{"compound": "inverse trirutile Mn2O6Te", "space_group": "P4_2/mnm", "system": "-2% uniaxial deformation along [110]", "method": "MACE-MPA-0 (machine-learned potential)", "V/N [Å3/atom]": 11.5}
{"compound": "LiPdPt3", "space_group": "P2/m", "method": "GGA-PBE", "D(E) averaged from about 0.4 eV below to about 0.4 eV above EF [states/eV per atom]": 0.823}
{"compound": "Cl3In", "space_group": "R-3c", "method": "HSE06@PBE", "calculated band gap [eV]": 3.29}
{"compound": "O3SrTi", "space_group": "Imma", "system": "ε_biax = -2.4% in the (001) plane", "method": "r2SCAN+rVV10", "remark": "doubtful", "directionally averaged hole effective mass (harmonic mean) [m_0]": 1.522}
{"compound": "K3OS2", "space_group": "P3", "system": "ε_biax = +1.6% in the (0001) plane", "method": "PBE0@PBE", "calculated band gap [eV]": 3.46}
{"compound": "ordered Ta0.5Nb0.5As0.25P0.75", "space_group": "Cm", "system": "ε_biax = +1.2% in the (010) plane", "method": "GGA-PBEsol", "distance from Nb to its farthest first-shell neighbor [angstrom]": 2.611, "perpendicular strain ε⊥ along the (010) normal [%]": -0.997}
{"compound": "InS", "space_group": "Fm-3m", "method": "GGA-PBE", "bulk modulus B0 [GPa]": 57}
{"compound": "ordered ZnS0.75Se0.25", "space_group": "Pm", "method": "r²SCAN", "remark": "without LO-TO splitting", "highest-frequency Γ mode without LO–TO splitting [cm^-1]": 335}
{"compound": "In3GaTeSe3", "space_group": "P3m1", "system": "+2% uniaxial strain along [0001]", "method": "PBE+D3(BJ)", "directionally averaged hole effective mass (harmonic mean) [m_0]": 0.152, "ΔE vs. the undeformed cell [meV per atom]": 1.072, "uniaxial tensile stress (negative in compression) [GPa]": 0.584}
{"compound": "smithsonite (CO3Zn)", "system": "ε_biax = +1% in the (0001) plane", "method": "GGA-PBEsol", "V/N [Å3/atom]": 9.4, "expt.": "unstrained CO3Zn (R-3c): volume 9.39 Å³/atom (diffraction)"}
{"compound": "CdO7V2Zn", "space_group": "C2", "system": "ε_biax = +0.75% in the (001) plane", "method": "GGA-PBE", "calculated band gap [eV]": 2.34}
{"compound": "ordered BaZr0.5Ti0.5O3", "space_group": "P4/mmm", "system": "-1% uniaxial deformation along [110]", "method": "GGA-PBEsol", "V/N [Å3/atom]": 13.5}
{"compound": "Be3Cd3S5Te", "space_group": "P3m1", "method": "PET-OMat-S (machine-learned potential)", "bulk modulus B0 [GPa]": 57}
{"compound": "ordered W0.25Mo0.75S2", "space_group": "Imm2", "system": "+0.75% uniaxial deformation along [100]", "method": "PBE+D3(BJ)", "calculated minimum vertical band gap [eV]": 1.517}
{"compound": "Fe3TlTe3", "space_group": "P63/m", "system": "-1% uniaxial strain along [0001]", "method": "GGA-PBEsol", "unit-cell parameter a [angstrom]": 9.215, "c lattice constant [angstrom]": 4.105, "theoretical density [g cm⁻³]": 8.303, "avg. NN distance rNN [angstrom]": 2.668, "minimum first-shell coordination distance d_min of Tl [angstrom]": 3.389, "distance from Tl to its farthest first-shell neighbor [angstrom]": 3.462, "expt.": "unstrained Fe3TlTe3 (P63/m): a = 9.35, c = 4.223 Å (diffraction)"}
{"compound": "alpha-cristobalite O2Si", "space_group": "P4_12_12", "method": "GGA-PBE", "V/N [Å3/atom]": 15.3, "expt.": "volume 14.35 Å³/atom (diffraction)"}
{"compound": "ordered BeZn0.5Cd0.5O2", "space_group": "Pm", "system": "-1.5% uniaxial deformation along [100]", "method": "GGA-PBEsol", "V/N [Å3/atom]": 9.7}
{"compound": "trigonal Te", "space_group": "P3121", "method": "HSE", "calculated band gap [eV]": 0.58, "expt.": "band gap 0.33 eV"}
{"compound": "Cd3TeS2", "space_group": "Cmc21", "system": "+2.4% uniaxial strain along [100]", "method": "PET-OMAD-S (machine-learned potential)", "ΔE vs. the undeformed cell [meV per atom]": 2.171, "uniaxial tensile stress (negative in compression) [GPa]": 1.044}
{"compound": "Au2GaAl3", "space_group": "Pmmm", "system": "at 3 GPa", "method": "SCAN", "calculated band gap [eV]": 0.00}
{"compound": "ClPZn2", "space_group": "P3m1", "method": "PET-OMAD-S+D3(BJ) (machine-learned potential)", "V/N [Å3/atom]": 20.8}
{"compound": "GaN", "system": "pressure: 3 GPa", "method": "GGA-PBE", "V/N [Å3/atom]": 11.6, "expt.": "GaN (P63mc) at ambient pressure: volume 11.52 Å³/atom (diffraction)"}
{"compound": "Ag2CO3", "space_group": "P2_1/m", "system": "ε_biax = +4.5% in the (100) plane", "method": "GGA-PBEsol", "distance from Ag to its farthest first-shell neighbor [angstrom]": 2.418}
{"compound": "O6SnSr2Zr", "space_group": "I4/m", "method": "GGA-PBE", "remark": "doubtful", "directionally averaged hole effective mass (harmonic mean) [m_0]": 2.352}